We ran DFT-PBE on cubic BaSb$_{2}$ (barium antimonide) in No. 205 (remark: without LO-TO splitting) and found that its highest phonon wavenumber at q = 0 (without LO–TO splitting) is 199 cm^-1. As measured, Te (P3221) has a highest zone-centre phonon of 142 cm⁻¹ (Raman). When trigonal Te in No. 154 is calculated with rev-vdW-DF2 (remark: without LO-TO splitting), the highest phonon wavenumber at q = 0 (without LO–TO splitting) is 125 cm^-1. When C15 Laves phase BaPd$_{2}$ in No. 227 is calculated with DFT-r2SCAN (remark: without LO-TO splitting), the highest phonon wavenumber at q = 0 (without LO–TO splitting) is 185 cm^-1. We ran DFT-PBEsol on GaAlAsSb in R3m (+2% uniaxial strain along [0001]) (remark: without LO-TO splitting) and found that its highest phonon wavenumber at q = 0 (without LO–TO splitting) is 321 cm^-1. As measured, unstrained LiAsF6 (R-3) has a highest zone-centre phonon of 712 cm⁻¹ (powder, infrared absorption). We ran DFT-PBEsol on rhombohedral LiAsF$_{6}$ in No. 148 (applied [11$\bar{2}$0]–[1$\bar{1}$00] shear of +3.38%) (remark: without LO-TO splitting) and found that its highest phonon wavenumber at q = 0 (without LO–TO splitting) is 666 cm^-1. We ran PET-MAD-S 1.6 (machine-learned potential) on cryolite-type Na$_{3}$YF$_{6}$ in No. 14 (remark: without LO-TO splitting) and found that its highest phonon wavenumber at q = 0 (without LO–TO splitting) is 481 cm^-1. When orthorhombic Ti$_{3}$Nb$_{2}$C$_{2}$N$_{3}$ in No. 44 is calculated with MACE-MPA-0 (machine-learned potential) (remark: without LO-TO splitting), the highest phonon wavenumber at q = 0 (without LO–TO splitting) is 624 cm^-1. When trigonal SnSi$_{3}$ (tin silicide) in No. 156 (at the lattice parameters of GeSi$_{3}$) is calculated with DFT-PBE (remark: without LO-TO splitting), the highest phonon wavenumber at q = 0 (without LO–TO splitting) is 514 cm^-1. When a sheet of MoSe2 (+1% uniaxial strain in its plane, at right angles to a shortest lattice vector) is calculated with GFN1-xTB (tight binding) (remark: without LO-TO splitting), the highest phonon wavenumber at q = 0 (without LO–TO splitting) is 301 cm^-1. We ran MACE-MPA-0 (machine-learned potential) on SMoO6 in P4/mmm (remark: without LO-TO splitting) and found that its highest phonon wavenumber at q = 0 (without LO–TO splitting) is 807 cm^-1. When ScPb2TaO6 (Fm-3m) is measured, the highest zone-centre phonon is 823 cm⁻¹ (single crystal, Raman scattering). We ran MACE-MPA-0+D3(BJ) (machine-learned potential) on ScPb2TaO6 in Pmm2 (remark: without LO-TO splitting) and found that its highest phonon wavenumber at q = 0 (without LO–TO splitting) is 725 cm^-1. When cubic Ca-Mg-Y compound CaMg$_{4}$Y in No. 216 is calculated with MACE-MPA-0 (machine-learned potential) (remark: without LO-TO splitting), the highest phonon wavenumber at q = 0 (without LO–TO splitting) is 290 cm^-1. As measured, Ba2ZnMoO6 (Fm-3m) at ambient pressure has a highest zone-centre phonon of 785 cm⁻¹ (powder, Raman). When double perovskite Ba$_{2}$ZnMoO$_{6}$ (P = 16 GPa) is calculated with DFT-PBE (remark: without LO-TO splitting), the highest phonon wavenumber at q = 0 (without LO–TO splitting) is 828 cm^-1. We ran rigid-ion Morse (force field) on rhombohedral BaAl$_{2}$ZrO$_{6}$ (barium aluminum zirconium oxide) in No. 155 (P = 6 GPa) (remark: without LO-TO splitting) and found that its highest phonon wavenumber at q = 0 (without LO–TO splitting) is 903 cm^-1. We ran DFT-r2SCAN on tetragonal Ag-Cu-In compound AgCuIn$_{4}$ in No. 97 (+2% strain applied along the [001] axis) (remark: without LO-TO splitting) and found that its highest phonon wavenumber at q = 0 (without LO–TO splitting) is 170 cm^-1. When trigonal Al$_{2}$NP in No. 156 (P = 15 GPa) is calculated with PET-OMAD-S+D3(BJ) (machine-learned potential) (remark: without LO-TO splitting), the highest phonon wavenumber at q = 0 (without LO–TO splitting) is 796 cm^-1. When monoclinic GeSi$_{2}$ in No. 12 ((001) plane strained biaxially by +3%, remaining dimensions unchanged) is calculated with PET-MAD-S 1.6 (machine-learned potential) (remark: without LO-TO splitting), the highest phonon wavenumber at q = 0 (without LO–TO splitting) is 464 cm^-1. We ran DFT-PBE on tetragonal Ti$_{2}$Sn$_{3}$O$_{10}$ (titanium tin oxide) in No. 113 (remark: without LO-TO splitting) and found that its highest phonon wavenumber at q = 0 (without LO–TO splitting) is 733 cm^-1. We ran PET-MAD-S 1.6 (machine-learned potential) on hexagonal Nb-Al compound NbAl$_{5}$ in No. 182 (-0.8% strain applied along the [0001] axis) (remark: without LO-TO splitting) and found that its highest phonon wavenumber at q = 0 (without LO–TO splitting) is 369 cm^-1. When CdSnO3 in R32 is calculated with SevenNet-l3i5 (machine-learned potential) (remark: without LO-TO splitting), the highest phonon wavenumber at q = 0 (without LO–TO splitting) is 599 cm^-1. We ran DFT (LDA) on wurtzite MgSe (remark: without LO-TO splitting) and found that its highest phonon wavenumber at q = 0 (without LO–TO splitting) is 297 cm^-1. As measured, YTaO4 (P2/c) has a highest zone-centre phonon of 818 cm⁻¹ (M' (modified monoclinic), powder, Raman-active modes only, Raman spectroscopy). When monoclinic YTaO$_{4}$ (yttrium tantalum oxide) in No. 13 is calculated with DFT (LDA) (remark: without LO-TO splitting), the highest phonon wavenumber at q = 0 (without LO–TO splitting) is 815 cm^-1. We ran PET-MAD-S 1.6 (machine-learned potential) on rhombohedral SnGeSi$_{6}$ in No. 160 (P = 3 GPa) (remark: without LO-TO splitting) and found that its highest phonon wavenumber at q = 0 (without LO–TO splitting) is 499 cm^-1. We ran SevenNet-0 (machine-learned potential) on rhombohedral Hf$_{8}$C$_{5}$ (hafnium carbide) in No. 166 (remark: without LO-TO splitting) and found that its highest phonon wavenumber at q = 0 (without LO–TO splitting) is 667 cm^-1.